Simulation summary

orthorhombic Ag2CuSn (Pmn2_1) / PET-OMat-S (machine-learned potential) (remark: without LO-TO splitting) / ω_max(Γ) 160 1/cm
orthorhombic YSc2N3 (Immm) / GGA-PBE (remark: without LO-TO splitting) / ω_max(Γ) 536 1/cm
tetragonal ThCu2Ge2 (I4/mmm) / PET-MAD-S 1.6 (machine-learned potential) (remark: without LO-TO splitting) / ω_max(Γ) 233 1/cm
trigonal NbSi3C4 (P3m1) / MACE-MPA-0 (machine-learned potential) (remark: without LO-TO splitting) / ω_max(Γ) 787 1/cm
CsRbCl2 (P4/mmm) / PET-OMat-S (machine-learned potential) (remark: without LO-TO splitting) / ω_max(Γ) 119 1/cm
tetragonal YSc4N5 (I4/m) / GGA-PBE (remark: without LO-TO splitting) / ω_max(Γ) 554 1/cm
orthorhombic PdNiZn2 (Pmmm) / GGA-PBE (remark: without LO-TO splitting) / ω_max(Γ) 220 1/cm
monoclinic Co2Ag2Al3 (Cm) / SevenNet-l3i5 (machine-learned potential) (remark: without LO-TO splitting) / ω_max(Γ) 398 1/cm
trigonal FeCoNi (P3m1) / PET-OMat-S (machine-learned potential) (remark: without LO-TO splitting) / ω_max(Γ) 269 1/cm
monoclinic NbWN2I2 (Cm) / DFT-LDA (remark: without LO-TO splitting) / ω_max(Γ) 521 1/cm
trigonal ordered In0.5Al0.5P0.5Sb0.5 (P3m1) / GGA-PBEsol (remark: without LO-TO splitting) / ω_max(Γ) 405 1/cm
rhombohedral Hf2CoCuGe2 (R3m) / PET-OMat-S (machine-learned potential) (remark: without LO-TO splitting) / ω_max(Γ) 246 1/cm
rhombohedral ordered In0.2Ga0.8As0.8Sb0.2 (R3m) / PET-OMat-S+D3(BJ) (machine-learned potential) (remark: without LO-TO splitting) / ω_max(Γ) 261 1/cm
BiSbSe2Te (R-3m) / SevenNet-l3i5+D3(BJ) (machine-learned potential) (remark: without LO-TO splitting) / ω_max(Γ) 185 1/cm [experiment: BiSbSe2Te (alloy, R-3m): highest zone-centre phonon 186.6 cm⁻¹ (5 K, Raman)]
tetragonal TaNiAl2 (I-4m2) / PET-OMat-S (machine-learned potential) (remark: without LO-TO splitting) / ω_max(Γ) 367 1/cm
monoclinic CoNiAl2 (P2_1) / PET-OMat-S (machine-learned potential) (remark: without LO-TO splitting) / ω_max(Γ) 396 1/cm
rhombohedral Y2Pt2BiSb (R3m) / PET-OMat-S (machine-learned potential) (remark: without LO-TO splitting) / ω_max(Γ) 190 1/cm
monoclinic ordered GaTe0.25Se0.5S0.25 (P2/m) / PET-OMat-S+D3(BJ) (machine-learned potential) (remark: without LO-TO splitting) / ω_max(Γ) 306 1/cm
Fe2CoNi (Pmmm) / MACE-MPA-0 (machine-learned potential) (remark: without LO-TO splitting) / ω_max(Γ) 223 1/cm
orthorhombic La3Sc (Imm2) / PET-OMat-S (machine-learned potential) (remark: without LO-TO splitting) / ω_max(Γ) 116 1/cm
rhombohedral Li2NbBiO6 (R-3) / MACE-MPA-0 (machine-learned potential) (remark: without LO-TO splitting) / ω_max(Γ) 711 1/cm
monoclinic SnPtS4 (P2/m) / PET-MAD-S 1.6+D3(BJ) (machine-learned potential) (remark: without LO-TO splitting) / ω_max(Γ) 338 1/cm
monoclinic ordered InSe0.75S0.25 (Pm) / PBE+D3(BJ) (remark: without LO-TO splitting) / ω_max(Γ) 269 1/cm
orthorhombic ZrSnSe4 (Imma) / PET-MAD-S 1.6 (machine-learned potential) (remark: without LO-TO splitting) / ω_max(Γ) 252 1/cm